Calculated properties

CsAgI2 in P4/nmm / DFT (PBEsol) / lowest ω_opt(Γ) (< 0 if imaginary) 17.91 cm-1 / ⟨ε∞⟩ 4.301 / isotropically averaged refractive index n(λ → ∞) 2.074
RuNiCu4 in P4/mmm / r2SCAN meta-GGA / ΔHf 0.13 eV atom⁻¹
ZrGaGe2 in I4/mmm / DFT (PBEsol) / V/N 17.4 A^3/atom
zinc orthostannate in I-42d / SevenNet-0 (machine-learned potential) / V/N 13.7 A^3/atom
CaCuRuGe2 in I-4m2 / r2SCAN meta-GGA / V/N 17.6 A^3/atom
Mn2FeAl in F-43m / DFT (PBEsol) (remark: doubtful) / V/N 11.3 A^3/atom
ordered Zn1.5Cd0.5As2O7 in P1 / DFT (PBEsol) (remark: doubtful: the cell and its end members may not have kept one structure) / ΔE_mix vs. C2/c Zn2As2O7 and C2/c Cd2As2O7 2.350 meV/atom
HfV2S2Se3Te in Cm / optPBE-vdW / V/N 22.8 A^3/atom
BaMg2O3 in Immm / DFT-LDA / V/N 12.9 A^3/atom
LaPtGe3 in I4mm / MACE-MPA-0 (machine-learned potential) / elastic constant C44 40.90 GPa / Poisson's ratio νH in the Hill approximation 0.332 / aggregate compressional wave velocity VP 4.026 km/s / transverse sound velocity vt of the polycrystalline aggregate 2.017 km/s / elastic Debye temperature θD 245.6 K
BaBi2Te4 in R-3m / DFT-LDA / ΔHf -0.64 eV atom⁻¹
ordered Cd0.5Zn0.5S0.75Se0.25 in Cmm2, +1.2% uniaxial deformation along [010] / MACE-MPA-0 (machine-learned potential) / E_strained − E_unstrained 0.631 meV/atom / uniaxial stress (tension positive) 0.702 GPa
Zr3N2O3 in Cmcm / DFT (PBEsol) (remark: without LO-TO splitting) / ω_max(Γ) 699 cm-1
ordered InP0.75As0.25 in P3m1 / HSE06 hybrid DFT / unit cell dimension a 4.202 Å / c-axis length 13.79 Å / ρ 4.938 g/cc / mean nearest-neighbour (NN) spacing 2.569 Å
AlCl3 in R-3 / HSE06+D3 / calculated smallest direct gap 7.036 eV
NaBiS2 in R-3m, on the lattice of CuBiS2 / HSE06 hybrid DFT / calculated energy gap 1.24 eV [experiment: NaBiS2 (alloy, Fm-3m): band gap 1.4 eV (nanostructure, optical absorption)]
Ta2Pd in I4/mmm / EAM (force field) (remark: doubtful: it relaxed to a cell whose proportions differ from the given one's by over 8%) / elastic constant C11 318.6 GPa / elastic constant C12 36.24 GPa / elastic constant C13 131.9 GPa / elastic constant C33 226.6 GPa / elastic constant C44 45.99 GPa
L10 MnPd in P4/mmm, under biaxial strain of -0.5% in the (001) plane / PET-OMat-S (machine-learned potential) (remark: doubtful: it relaxed to a cell whose proportions differ from the given one's by over 8%) / maximum phonon frequency at Γ (simulation cell) 208.6 cm-1 / E_strained − E_unstrained 0.065 meV/atom / average of the two in-plane principal stresses (tension taken as positive) -0.139 GPa
InAl3N3As in Pm / TM / N(E) within ~0.2 eV of EF 0.071 states/eV per atom
LaZnSi in P4/nmm, at the lattice parameters of LaZnAl / HSE06 hybrid DFT / calculated energy gap 0.00 eV
MgMnCo2 in P4/mmm / HSE03 (remark: doubtful: it relaxed to a cell whose proportions differ from the given one's by over 8%) / N(E) within ~0.2 eV of EF 0.443 states/eV per atom / spin polarisation near the Fermi level -32.20 % / Voigt–Reuss–Hill shear modulus 47.76 GPa / VRH Young's modulus 115.7 GPa / elastic constant C11 100.8 GPa / elastic constant C12 56.11 GPa
Ti5TaAl2C4 in P3m1 / HSE06 hybrid DFT / V/N 12.6 A^3/atom
NbGeAs in P4/nmm / r2SCAN meta-GGA / V/N 17.0 A^3/atom
ordered Cd0.25Hg0.25Zn0.5S in I-42m / WC / ΔHf -0.61 eV atom⁻¹